GGA-PBE run on GeSnC2 [R3m] finished: density of states within about 0.2 eV of the Fermi energy = 0.063 states/eV per atom
GGA-PBEsol run on YSc2Ga3N6 [C2], +1.5% biaxial strain in the (010) plane finished: directionally averaged hole effective mass (harmonic mean) = 0.403 m0, strain energy = 6.041 meV atom⁻¹, direction-averaged in-plane stress σ_ip (positive for tension) = 5.964 GPa
PET-MAD-S 1.6 (machine-learned potential) run on TaMoSe4, nanosheet, +1.5% in-plane uniaxial strain perpendicular to the shortest lattice vector (remark: without LO-TO splitting) finished: highest optical phonon frequency at Γ = 314 1/cm
GGA-PBE run on SnGe5N8 [Pm] (remark: doubtful: it includes the strain energy of another functional's geometry) finished: formation energy from the elements = 0.11 eV/atom
GGA-PBEsol run on InGaSTe [Pmn21], uniaxial strain ε = +3% along [100] finished: effective mass of electrons = 0.23 m0
GLLB-SC run on macedonite (PbTiO3), uniaxial strain ε = -1.5% along [001] (remark: doubtful) finished: effective mass of electrons = 1.01 m0
LDA run on Bi4S3Te3 [Cm], +0.8% (100) biaxial strain finished: directionally averaged hole effective mass (harmonic mean) = 0.376 m0
MACE-MPA-0 (machine-learned potential) run on TaNbO5 [P2/m], +1.5% (001) biaxial strain (remark: doubtful: it relaxed to a cell whose proportions differ from the given one's by over 8%) finished: strain energy = 1.739 meV atom⁻¹, direction-averaged in-plane stress σ_ip (positive for tension) = 1.039 GPa
HSE06@PBE run on In4SnSiO10 [Amm2] finished: computed lowest direct band-gap energy E_dir = 3.106 eV
r²SCAN+rVV10 run on InGa2Al3As6 [Cm] finished: computed band gap = 1.32 eV
LDA run on Ti4Ir5Ni [P4/mmm] (remark: doubtful: it includes the strain energy of another functional's geometry) finished: formation energy from the elements = -0.69 eV/atom
GGA-PBE run on KLiNb2O6 [R3] finished: computed band gap = 2.65 eV
LDA run on WMoTe4 [P-6m2], (0001)-plane biaxial strain: -2.4%, cell clamped out of plane finished: computed lowest direct band-gap energy E_dir = 1.012 eV
GGA-PBE run on GeSi2N4 [Cc], uniaxial strain ∥ [010]: -2.4%, transverse dimensions constant finished: average nearest-neighbor distance = 1.750 Å, distance from silicon to the closest atom in its first coordination shell = 1.720 Å, longest Si bond length in the first coordination shell = 1.779 Å
GGA-PBE run on SrSi2 [P-3m1], fixed CaSi2 cell finished: in-plane ρλ product = 25.03 10⁻¹⁶ Ω m², ρ_0 × λ (∥ c) = 36.40 10⁻¹⁶ Ω m²
r²SCAN run on Hf8C3N3 [C2/m], ordered C2/m structure with 67% unlike-atom pairs finished: density of states within about 0.4 eV of the Fermi energy = 0.431 states/eV per atom, relative energy vs. the C2/m ordering with 33% heteroatomic pairs = -13.07 meV atom⁻¹
GGA-PBE run on HfTi2O6 [C222], at p = 1 GPa finished: longest Ti bond length in the first coordination shell = 1.817 Å, volume strain ε_V = -1.314 %
vdW-DF2 run on α-CsPbBr3 finished: B_0 = 21 GPa [expt.: CsPbBr3 (orthorhombic perovskite, Pnma): bulk modulus 17.5 GPa (300 K, high-pressure synchrotron powder XRD)]
r²SCAN run on InGa2AlSb4 [Pmm2], -2.4% (001) biaxial strain finished: strain energy = 9.522 meV atom⁻¹, direction-averaged in-plane stress σ_ip (positive for tension) = -2.147 GPa
PET-MAD-S 1.6 (machine-learned potential) run on alpha-Ti, strained +1.8% in shear between [0001] and [1-100] finished: lowest optical-branch frequency at the BZ center (negative for an imaginary mode) = 119.5 1/cm
GGA-PBEsol run on BiSbSeTe2, sheet finished: unit-cell edge length a = 4.203 Å, average nearest-neighbor distance = 2.992 Å, vertical height h between the lowest and highest atoms = 7.115 Å, distance from bismuth to the closest atom in its first coordination shell = 3.017 Å, longest Bi bond length in the first coordination shell = 3.060 Å
WC+SOC run on ZrSSe, sheet, +0.8% biaxial strain in its plane finished: computed band gap = 0.56 eV
GGA-PBEsol run on Cu4In3GaO8 [C2/m] finished: Ga-site bond length averaged over the 6 nearest neighbours = 2.038 Å
PBE+D3(BJ) run on SbVTe4 [P63/mmc] finished: theoretical density = 7.043 g/cm^3, average nearest-neighbor distance = 2.861 Å, unit-cell edge length a = 3.728 Å, unit-cell parameter c = 26.76 Å, Te-site bond length averaged over the 3 nearest neighbours = 2.861 Å
GGA-PBEsol run on Fe3NiB2 [Fmm2], +1.12% shear strain between [001] and [100] finished: density of states within about 0.2 eV of the Fermi energy = 0.732 states/eV per atom, near-E_F spin polarization = -17.32 %, maximum local spin moment = 2.008 Bohr magnetons, strain energy = 0.453 meV atom⁻¹, shearing stress = 1.477 GPa
GGA-PBEsol run on HgZnSe2 [R3m], -2% biaxial strain in the (0001) plane finished: strain perpendicular to the (0001) plane = 1.624 %
PET-OMat-S (machine-learned potential) run on hexagonal Cr2N finished: atomic volume = 9.6 Å³/atom [expt.: volume 9.97 Å³/atom (diffraction)]
rev-vdW-DF2 run on W3MoSe4Te4 [Pmm2], uniaxial strain ε = -2% along [001] finished: computed lowest direct band-gap energy E_dir = 0.898 eV
PBE+D3 run on zinc-blende GaP, +2.4% (001) biaxial strain finished: lowest optical-branch frequency at the BZ center (negative for an imaginary mode) = 347.3 1/cm
GGA-PBEsol run on NaLiTa2O6 [R3], -3% uniaxial strain along [1-100] finished: unit-cell parameter c = 13.87 Å, theoretical density = 7.274 g/cm^3, average nearest-neighbor distance = 1.972 Å, distance from oxygen to the closest atom in its first coordination shell = 1.913 Å, longest O bond length in the first coordination shell = 2.255 Å, average strain perpendicular to the loading direction = 0.660 %
SevenNet-0 (machine-learned potential) run on NbSiC2 [Cm] finished: G_Hill = 33.13 GPa, VRH-averaged elastic modulus E = 94.19 GPa, Poisson's ratio (Voigt–Reuss–Hill average) = 0.422, polycrystalline longitudinal elastic wave velocity v_l = 6.875 km s⁻¹, transverse wave speed c_T in a polycrystalline solid = 2.530 km s⁻¹, Debye temperature (elastic) = 377.4 K
r²SCAN run on Pb4Sb2S5Te2 [R-3m], uniaxial strain ε = -2.4% along [1-100] finished: directionally averaged hole effective mass (harmonic mean) = 0.138 m0